Simulation summary

When AlGaAgNaO$_{4}$ in I-4, tetragonal is calculated with HSE06 (remark: doubtful: the cell and its end members may not have kept one structure), the mixing energy relative to Ag$_{2}$GaAlO$_{4}$ and Na$_{2}$GaAlO$_{4}$ in the I-4 structure is 0.639 meV atom⁻¹.

When the point defect Pb$_\text{Ag}$ in SnAg$_{2}$Ba$_{5}$ in Fmmm, orthorhombic (1-in-8 replacement) is calculated with HSE06, the substitution energy E$_{sub}$ is -1.17 eV.

When the point defect Si$_\text{Tl}$ (6-fold site) in Tl$_{5}$Nb$_{2}$S$_{4}$Cl$_{9}$ in Immm, orthorhombic (1-in-10 replacement) is calculated with r²SCAN, the substitution energy E$_{sub}$ is 3.47 eV.

We ran r²SCAN on the (11-20) face of Ge$_{3}$Si$_{2}$C in P3m1, trigonal (3.7 Å thick layer) and found that its E$_{vac}$ − E$_{VBM}$ is 4.91 eV.

When Fr2PdAs in Amm2 is calculated with r2SCAN-L, the mean density of states in a window of roughly ±0.4 eV centred on E$_{F}$ is 0.575 states/eV per atom.

We ran vdW-DF-cx on the point defect Si$_\text{In}$ (14-fold site) in In$_{3}$MgCa$_{4}$ in R-3m, rhombohedral (1-in-12 replacement) (remark: doubtful: it includes the strain energy of another functional's geometry) and found that its substitution energy E$_{sub}$ is 0.28 eV.

We ran r²SCAN on Eu substituting for Sr in SrBiAs in C2/c (1 in 10) and found that its mean density of states in a window of roughly ±0.4 eV centred on E$_{F}$ is 0.447 states/eV per atom, its spin polarisation near the Fermi level is 28.02 %, its total spin magnetic moment of the cell is 6.784 μB and its largest on-site spin moment is 6.834 μB.

We ran HSE12s on the (100) face of Ga$_{2}$CuAsTe$_{2}$ in I-4m2, tetragonal (4.2 Å thick layer) and found that its electron affinity (EA) is 3.64 eV.

When the (001) face of Ba$_{5}$P$_{4}$ in Cmce, orthorhombic (12.5 Å thick layer) is calculated with HSE12s, the electron affinity (EA) is 1.17 eV.

When VPd3 in Pm-3m is calculated with PBEsol, the bulk modulus B is 213 GPa. In experiments on VPd3 (I4/mmm), the bulk modulus is 180.3 GPa (ultrasonic sound velocities at 10 MHz).

When the point defect Y$_\text{Nb}$ in A15 AuNb$_{3}$ (1-in-24 replacement) is calculated with PET-MAD-S 1.6 (machine-learned potential), the substitution energy E$_{sub}$ is 0.21 eV.

We ran HSE06 on a neutral P-on-Pd antisite in Ba8Pd3P in R-3m (24-atom cell) and found that its mean density of states in a window of roughly ±0.4 eV centred on E$_{F}$ is 0.626 states/eV per atom.

We ran HSE06 on CsC in Pnma (remark: doubtful: the cell isn't fully relaxed) and found that its heat of formation is 0.29 eV per atom.

When magnesium metasilicate post-perovskite is calculated with HSE06, the computed largest eigenvalue gap in the neighborhood of the Fermi level is 7.100 eV and the computed electronic gap between occupied and empty levels is 7.100 eV. Experiment gives MgSiO3 (enstatite, Pbca) a band gap of 8.8 eV (300 K, normal-incidence specular reflectance).

When a neutral Zr-on-Zn antisite (next to 4 Al, 4 Zn and 4 Zr) in Zr2Zn3Al3 in Pmmm (32-atom cell, from the pure elements) is calculated with PBEsol, the ΔE$_{f}$ is 1.36 eV.

When Sb substituting for Zn (site 3 of 7) in MgZn7S7Te in P1 (1 in 14) is calculated with r²SCAN, the unit-cell parameter a is 3.897 Å, the lattice parameter b is 7.649 Å, the cell parameter along the c axis is 12.12 Å, the average nearest-neighbor distance at the 4-coordinate dopant site is 2.805 Å and the volumetric strain based on volume per atom is 2.193 %.